1. Ge2Se8SiSn (space group No. 81), ε_biax = +1% in the (100) plane, all other strains zero: HSE06 theoretical band gap 2.73 eV
2. Pb7S3SeTe3 (space group R3m), -1.5% biaxial strain in the (10-10) plane: PBEsol energy relative to the unstrained cell 3.446 meV/atom, mean in-plane stress, positive in tension -1.259 GPa
3. intermetallic Sr3Al (space group No. 123): TM energy of formation -0.02 eV/atom
4. scheelite-type lutetium orthovanadate: HSE06 theoretical smallest direct gap 4.133 eV; vs measured: LuVO4 (I41/amd): band gap 3.87 eV (luminescence excitation spectra)
5. InAlSe3 (space group Cmc21), -1.5% biaxial strain in the (010) plane: HSE06+D3 theoretical band gap 2.23 eV
6. AlScSe2Te2Zn (space group No. 5): r2SCAN mean distance from the Zn site to its 4 nearest neighbours 2.582 Å
7. beryllium cadmium tin oxide BeCdSnO4 (space group No. 82): PBEsol+D3(BJ) mean electron mass 0.25 m_e
8. intermetallic Y4Zn2Al (space group No. 166): PBEsol density of states within about 0.2 eV of the Fermi level 1.104 states/eV per atom, shear modulus (Hill average) 24.66 GPa, Young's modulus (Hill average) 63.90 GPa, elastic constant C11 90.17 GPa, elastic constant C12 50.19 GPa, elastic constant C13 22.62 GPa
9. Sc2Ni6B (space group Fm-3m): r2SCAN density of states within about 0.2 eV of the Fermi level 0.692 states/eV per atom
10. intermetallic Pt7Al (space group No. 225), uniaxial strain ∥ [111]: +2%: GFN1-xTB (tight binding) energy relative to the unstrained cell 0.855 meV/atom, uniaxial stress, positive in tension 1.192 GPa
11. tantalum tungsten molybdenum sulfide TaWMo2S8 (space group No. 8): r2SCAN+D3(BJ) shortest distance from Ta to its first shell of neighbours 2.430 Å, longest distance from Ta to its first shell of neighbours 2.443 Å
12. Mo3Cr2 (space group P4/mmm), +2.4% uniaxial strain along [001], other dimensions held: r2SCAN mean distance to the nearest neighbour 2.639 Å, shortest distance from Mo to its first shell of neighbours 2.629 Å, longest distance from Mo to its first shell of neighbours 3.338 Å